DFT results

α-quartz GeO2 [P3121]
functional: PET-MAD-S 1.6 (machine-learned potential)
V/N: 13.7 Å^3/atom
experiment: volume = 13.54 Å³/atom (298 K, diffraction)

hexagonal RuZrSi [P-62m, hexagonal], uniaxial strain ∥ [11-20]: +1.5%
functional: DFT (PBEsol)
V/N: 15.7 Å^3/atom
experiment: unstrained RuZrSi (P-62m): volume = 15.78 Å³/atom (diffraction)

rhombohedral InHgPS [R3m, rhombohedral]
functional: PET-OMat-S (machine-learned potential)
V/N: 26.7 Å^3/atom

rhombohedral ordered Mg0.5Hg0.5S0.25Se0.75 [R3m, rhombohedral], uniaxial strain ∥ [1-100]: +0.75%
functional: DFT (PBEsol)
V/N: 26.7 Å^3/atom

tetragonal ZrAl2BaO6 [P4/mmm, tetragonal], at 5 GPa
functional: rigid-ion Morse (force field)
V/N: 10.3 Å^3/atom

UFeGa5 [P4/mmm]
functional: DFT (PBEsol)
V/N: 16.6 Å^3/atom

tetragonal Co9B2Ge4 [I-42m, tetragonal], uniaxial strain ∥ [001]: +3%
functional: SevenNet-0 (machine-learned potential)
V/N: 11.0 Å^3/atom

LiScTe2 [P-3m1]
functional: DFT (r2SCAN)
V/N: 26.0 Å^3/atom